First-principles data

We ran DFT-PBEsol on NiCo4WNb2 (Pmmm) and found that its volume per atom is 12 Å^3/atom.
When moganite (silicon(IV) oxide) (under biaxial strain of +0.8% in the (010) plane) is calculated with DFT-r2SCAN, the volume per atom is 13 Å^3/atom. As measured, unstrained SiO2 (C2/c) has a volume of 12.67 Å³/atom (298 K, diffraction).
When Ag2CaLi2As2 (R-3m) (+1.5% [0001] uniaxial strain) is calculated with DFT-PBEsol, the volume per atom is 18 Å^3/atom.
We ran PET-MAD-S 1.6 (machine-learned potential) on Co6Ta7 μ phase and found that its volume per atom is 14 Å^3/atom.
We ran r²SCAN+rVV10 on Pb2Se3 (R-3c) and found that its volume per atom is 30 Å^3/atom.
We ran DFT-r2SCAN on Sn2Cu4SeSTe4 (Cm) and found that its volume per atom is 26 Å^3/atom.
We ran DFT-HSE06 on B-ditantalum pentoxide (C2/c) and found that its volume per atom is 12 Å^3/atom. In the lab, Ta2O5 (Pmmm) shows a volume of 12.73 Å³/atom (diffraction).
We ran r²SCAN+rVV10 on Fe5ZrSc4 (P4/mmm) (external pressure of 6 GPa) (remark: doubtful) and found that its volume per atom is 16 Å^3/atom.
When Y2TaMoCSi2 (Cm) is calculated with DFT-HSE06, the volume per atom is 18 Å^3/atom.
We ran DFT-PBEsol on SnPb3S2Se2 (Pmm2) and found that its volume per atom is 26 Å^3/atom.
We ran DFT-r2SCAN on MgScRhPt (P42/mmc) and found that its volume per atom is 16 Å^3/atom.
When Ni2TiW5 (P-4m2) is calculated with DFT-HSE06, the volume per atom is 15 Å^3/atom.
When silver(I) sulfite (Ag2SO3) (P2_1/c) is calculated with DFT-PBEsol, the volume per atom is 14 Å^3/atom. When Ag2SO3 (P21/c) is measured, the volume is 14.69 Å³/atom (diffraction).
When Sn3Pd7 (C2/m) (under biaxial strain of +1% in the (001) plane) is calculated with DFT-r2SCAN, the volume per atom is 17 Å^3/atom.
We ran DFT-PBEsol on Cd2PbSe2Te (P3m1) and found that its volume per atom is 26 Å^3/atom.
We ran DFT-r2SCAN on In8As3Sb5 (C222) and found that its volume per atom is 26 Å^3/atom.
We ran optB88-vdW on AlSc3N4 (P2/m) and found that its volume per atom is 11 Å^3/atom.
When Al6Pt5 (Immm) is calculated with MACE-MPA-0 (machine-learned potential), the volume per atom is 15 Å^3/atom.
When C50H60N4S2 (P-1) (at 4 GPa) is calculated with r²SCAN+D3(BJ), the volume per atom is 8 Å^3/atom. In the lab, C50H60N4S2 (P-1) at ambient pressure shows a volume of 9.71 Å³/atom (293 K, diffraction).
We ran r²SCAN+rVV10 on VHf2S2Se4 (P-3m1) and found that its volume per atom is 23 Å^3/atom.
We ran DFT-PBEsol on Bi2AgPd9 (P4/mmm) (external pressure of 6 GPa) and found that its volume per atom is 16 Å^3/atom.
We ran EAM (force field) on Ni4Pd4Fe (C2/m) and found that its volume per atom is 13 Å^3/atom.
We ran DFT-PBEsol on Co4Hf3Ge4 (Immm) and found that its volume per atom is 14 Å^3/atom.
When stannite-type copper cadmium tin sulphide (-1% [110] uniaxial strain) is calculated with DFT-PBEsol, the volume per atom is 21 Å^3/atom.
When SrKSb (P4/nmm) is calculated with LAK, the volume per atom is 45 Å^3/atom.
We ran DFT (LDA) on SiSe (Cmc21) and found that its volume per atom is 23 Å^3/atom.
When Hf4AuAsO2 (P-6m2) is calculated with DFT-PBEsol, the volume per atom is 15 Å^3/atom.
When cubic perovskite VCaO3 is calculated with PET-OMat-S (machine-learned potential), the volume per atom is 11 Å^3/atom.
When TiZr3O8 (Cmmm) is calculated with DFT-HSE06, the volume per atom is 12 Å^3/atom.
We ran AM05 on Ni2FeTa (P4/mmm) and found that its volume per atom is 12 Å^3/atom.
When Pt3ZrGe2Si2 (Pm) is calculated with MACE-MPA-0 (machine-learned potential), the volume per atom is 17 Å^3/atom.
When chalcopyrite copper indium ditelluride (under biaxial strain of -1% in the (001) plane) is calculated with DFT-HSE06, the volume per atom is 30 Å^3/atom. Experiment gives unstrained CuInTe2 (I-42d) a volume of 29.33 Å³/atom (diffraction).